Calculated properties

Bi3 Ga1 Mn2 (space group P$\bar{4}$m2, No. 115) by PET-OMat-S (machine-learned potential) -> frequency of the lowest Γ-point optical mode (negative values denote imaginary frequencies) 15.44 1/cm
Ba1 Ca2 P2 (space group P$\bar{3}$m1, No. 164) by r2SCAN meta-GGA -> static dielectric constant ε$_0$ 14.2
K1 O4 Ta1 Tl2 (space group Cm, No. 8), -1% equibiaxial strain in (001) by r2SCAN meta-GGA -> distance from potassium to the furthest atom in its first coordination sphere 2.744 angstrom, ε$_{zz}$ (z normal to the (001) plane) 0.560 %
C1 N3 Nb1 Zr3 (space group Pmm2, No. 25) by AM05 (remark: doubtful: the k-mesh, or the interpolation on it, may be too coarse) -> electronic density of states near the Fermi level (within about 0.2 eV) 0.329 states/eV per atom
LaCoNiP2 (space group I-4m2), -1% biaxial strain in the (001) plane by HSE06 hybrid DFT -> electronic density of states near the Fermi level (within about 0.2 eV) 0.336 states/eV per atom, spin polarisation in the vicinity of the Fermi level -5.18 %, maximum local spin moment 1.724 Bohr magnetons, strain-induced change in total energy 1.962 meV atom⁻¹, mean in-plane stress (negative in compression) -1.693 GPa
F3 Li2 Rb1 (space group Immm, No. 71) by DFT (PBEsol) -> calculated E$_g$ 7.10 eV
Al1 Ga1 Zr8 (space group P4/m, No. 83) by PET-OMat-S (machine-learned potential) -> G$_H$ 32.11 GPa, modulus of elasticity (Hill average) 85.63 GPa, elastic stiffness coefficient c$_{11}$ 122.5 GPa, elastic stiffness coefficient c$_{12}$ 65.77 GPa, elastic stiffness coefficient c$_{13}$ 74.70 GPa, elastic stiffness coefficient c$_{33}$ 97.90 GPa
Ag1 Cd1 Cu1 Si1 Te4 (space group I$\bar{4}$, No. 82), +1% equibiaxial strain in (110) by DFT (PBEsol) -> frequency of the lowest Γ-point optical mode (negative values denote imaginary frequencies) 33.96 1/cm
Al2BP3 (space group I-4m2) by DFT (PBEsol) (remark: without LO-TO splitting) -> maximum zone-center phonon frequency (no LO-TO splitting) 639 1/cm
Be1 Hg1 Mg2 Te6 Zn2 (space group C2, No. 5) by r2SCAN meta-GGA -> frequency of the lowest Γ-point optical mode (negative values denote imaginary frequencies) 35.09 1/cm, direction-averaged optical dielectric constant 7.237, direction-averaged n(0) 2.690
KNaLiSb (space group R3m), on the lattice of KNaLiAs by TASK -> calculated E$_g$ 1.61 eV
In1 O3 Sb1 (space group R3m, No. 160) by r2SCAN meta-GGA -> length of lattice vector a 5.967 angstrom, lattice constant c 7.700 angstrom, density 5.972 g/cm3, mean nearest-neighbour distance 2.019 angstrom
Hf3 S6 Se2 Ta1 (space group C2/m, No. 12) by optB88-vdW -> volume 22.3 Å³/atom
LaMo2Si2C (space group P4/mmm) by HSE06 hybrid DFT -> calculated E$_g$ 0.00 eV
Al3 Co2 Cu2 Ru1 (space group I4mm, No. 107) by r2SCAN meta-GGA -> density 7.084 g/cm3, mean nearest-neighbour distance 2.488 angstrom, length of lattice vector a 4.041 angstrom, lattice constant c 12.26 angstrom, Ru–neighbour distance averaged over the 12 closest atoms 2.660 angstrom, Al–neighbour distance averaged over the 12 closest atoms 2.638 angstrom
La1 Se2 Tl1 (space group P6$_3$/mmc, No. 194) by DD-RSH-CAM -> calculated min. direct gap 2.988 eV
InAlP2 (space group P-4m2), -1.5% biaxial strain in the (100) plane by GW (G0W0 from HSE06) -> calculated E$_g$ 2.23 eV; vs observed: Al0.5In0.5P (alloy, F-43m): smallest direct gap 2.69 eV (film, 5 K)
Cr1 Mn1 S6 Ta1 (space group Cm, No. 8) by r2SCAN+rVV10 -> density 4.648 g/cm3, mean nearest-neighbour distance 2.352 angstrom, length of lattice vector a 12.95 angstrom, b-axis lattice constant 3.415 angstrom, lattice constant c 8.098 angstrom, lattice parameter β (conventional cell) 106.7 degrees
As1 Ca2 Cu2 N1 (space group P$\bar{6}$m2, No. 187) by r2SCAN+D3(BJ) -> ΔE$_f$ -0.50 eV atom⁻¹
In2 Pd1 Y3 (space group P$\bar{3}$m1, No. 164) by HSE12s -> volume 25.2 Å³/atom
LaAuGaAl2 (space group Imm2) by DFT (PBEsol) -> aggregate compressional wave velocity V$_P$ 4.533 km s⁻¹, polycrystalline transverse sound velocity 2.500 km s⁻¹, Debye temperature (elastic) 304.1 K
gold by DFT-LDA -> electronic density of states near the Fermi level (within about 0.4 eV) 0.319 states/eV per atom
InAlN2 (space group P-4m2), at 1.5 GPa by HSE06@PBE -> calculated E$_g$ 2.30 eV; vs observed: Al0.5In0.5N (alloy, wurtzite, P63mc): optical gap 2.56 eV (film, sputtered on sapphire, degenerate n-type 10^20-10^21 cm-3, Burstein-Moss shifted)
stannite Cu$_2$CdSnTe$_4$, uniaxial [001] strain of -1.6% by DFT-LDA -> strain-induced change in total energy 0.904 meV atom⁻¹, uniaxial stress σ (positive in tension) -0.594 GPa
Hf2N2Se (space group Immm) by HSE06 hybrid DFT -> calculated min. direct gap 2.917 eV
Al2 As1 Sb1 (space group P4/mmm, No. 123), uniaxial [110] strain of +2.4% by DFT (PBEsol) -> frequency of the lowest Γ-point optical mode (negative values denote imaginary frequencies) -90.13 1/cm
Zr3STe3Se2 (space group P1) by HSE06+D3(BJ) -> ΔE$_f$ -1.33 eV atom⁻¹
LaAgTe2 (space group P-421m) by DFT (PBEsol) -> ΔE$_f$ -0.94 eV atom⁻¹
Al1 N2 Sc1 (space group Pmc2$_1$, No. 26) by rev-vdW-DF2 (remark: doubtful: it relaxed to a cell whose proportions differ from the given one's by over 8%) -> ΔE$_f$ -1.66 eV atom⁻¹
Pb5 Se6 Zn1 (space group C2/m, No. 12) by DFT (PBEsol) -> G$_H$ 19.48 GPa, modulus of elasticity (Hill average) 51.92 GPa, Poisson's ratio ν$_H$ in the Hill approximation 0.333, aggregate compressional wave velocity V$_P$ 3.084 km s⁻¹, polycrystalline transverse sound velocity 1.545 km s⁻¹
Co1 Hf1 Ni1 Sc1 (space group Amm2, No. 38) by DFT (PBEsol) -> electronic density of states near the Fermi level (within about 0.2 eV) 0.803 states/eV per atom, average electron speed at the Fermi level 3.121 10⁵ m/s, G$_H$ 37.02 GPa, modulus of elasticity (Hill average) 101.6 GPa, Poisson's ratio ν$_H$ in the Hill approximation 0.373, aggregate compressional wave velocity V$_P$ 4.466 km s⁻¹
Al1 Li1 Mo1 Os1 (space group F$\bar{4}$3m, No. 216), +2.4% equibiaxial strain in (001) by MS0 -> volume 13.9 Å³/atom